CdMgSTe (I-4m2, No. 119), at 6 GPa
functional: DFT (r2SCAN)
remark: doubtful: the average over energy may be far from the value at the Fermi level itself, and can even change the other way
density of states within about 0.2 eV of the Fermi level: 0.050 states/eV per atom

MnGa2Se4 (I-4), +1% uniaxial strain along [001], other dimensions held
functional: WC
largest spin moment on one atom: 4.199 μB
experimental value: unstrained MnGa2Se4 (I-4): ordered moment 4.8 μB (for Mn, neutron powder diffraction at 4.2 and 3 K)

NbCo₄Pt (F-43m, No. 216)
functional: TM
energy of formation: -0.22 eV/atom

PN2Cl5 (P1), at 1.5 GPa
functional: HSE06+D3
lattice constant a: 5.813 Å
lattice constant b: 5.843 Å
lattice constant c: 6.083 Å
density: 2.069 g/cm³
mean distance to the nearest neighbour: 1.807 Å
shortest distance from N to its first shell of neighbours: 1.102 Å

YbLa₂O₄I (P4/mmm, No. 123), +3% biaxial strain in the (001) plane
functional: PET-OMat-S (machine-learned potential)
energy relative to the unstrained cell: 19.44 meV/atom
mean in-plane stress, positive in tension: 5.121 GPa

Zr₂NiAs₂ (P6₃/mmc, No. 194)
functional: DFT (r2SCAN)
energy of formation: -1.15 eV/atom

BiSBr (Pnma, No. 62), on the lattice of BiSI
functional: r2SCAN+D3(BJ)
mean electron mass: 0.47 m_e

Au₃Cd₄ (Immm, No. 71)
functional: PET-OMat-S (machine-learned potential)
shear modulus (Hill average): 11.04 GPa
Young's modulus (Hill average): 31.59 GPa
Poisson's ratio (Hill average): 0.431
longitudinal speed of sound in a polycrystal: 2.719 km/s
transverse speed of sound in a polycrystal: 0.945 km/s
elastic Debye temperature: 117.9 K

fct CoPt, -0.5% uniaxial strain along [001]
functional: optB88-vdW
calculated band gap: 0.00 eV
experimental value: unstrained CoPt (phase not stated): band gap 0 eV (metallic, no gap)

CoIn₂ (P6₂22, No. 180), at 7.5 GPa
functional: DFT (r2SCAN)
calculated band gap: 0.00 eV

Zr₂TiGe₆ (C222, No. 21)
functional: DFT (r2SCAN)
density: 7.069 g/cm³
mean distance to the nearest neighbour: 2.719 Å
lattice constant a: 5.071 Å
lattice constant b: 8.840 Å
lattice constant c: 6.981 Å
mean distance from the Ti site to its 10 nearest neighbours: 2.845 Å

Mn₂Co₃Pt₄Ni₃ (P2/m, No. 10), +4.5% biaxial strain in the (001) plane, other dimensions held
functional: DFT (PBEsol)
calculated band gap: 0.00 eV